First-principles data

With r2SCAN, we obtain for orthorhombic lanthanum indate a mean atomic volume of 14 Å^3/atom. When LaInO3 (Pnma) is measured, the volume is 13.97 Å³/atom (295 K, diffraction). With r2SCAN, we obtain for monoclinic WVN (P2/m) a dimensionless electron–phonon coupling λ$_{el}$-ph of 0.445 and an electronic mean free path ℓ at 300 K of 3.563 nm. With PET-OMAD-S (machine-learned potential), we obtain for ScHfN (P3m1) an elastic constant C$_{44}$ of 66.19 GPa and a Poisson's ratio (Voigt–Reuss–Hill average) of 0.246. With HSE06, we obtain for monoclinic Cu$_{2}$HgTiSSe$_{3}$ (Cm) a theoretical lowest direct bandgap of 1.237 eV and an orientationally averaged effective hole mass (harmonic average) of 0.640 m_0. With HISS, we obtain for monoclinic YInGaAlN$_{4}$ (Pm) an arithmetic mean of the Voigt and Reuss shear moduli of 64.97 GPa, a Young's modulus E in the Hill approximation of 171.8 GPa, a highest Γ-point phonon frequency of the simulation cell of 753.4 1/cm, a mixing energy relative to YGa$_{2}$AlN$_{4}$ and YIn$_{2}$AlN$_{4}$ in the Pmm2 structure of 2.014 meV atom⁻¹, a Poisson's ratio (Voigt–Reuss–Hill average) of 0.322 and a v$_{L}$ (polycrystal) of 6.653 km/s. With r2SCAN, we obtain for TiSiO4 (Cmmm) (at 5 GPa) a theoretical lowest direct bandgap of 1.498 eV. With LDA, we obtain for trigonal Ba$_{2}$CoZnO$_{2}$Se$_{2}$ (P3m1) (at the lattice parameters of Sr$_{2}$CoZnO$_{2}$Se$_{2}$) a magnetization M of 0.4 μB per atom. With HSE06, we obtain for tetragonal Ba$_{2}$Ca$_{2}$BiTe$_{2}$Br (I4/mmm) a theoretical E$_{gap}$ of 1.2 eV.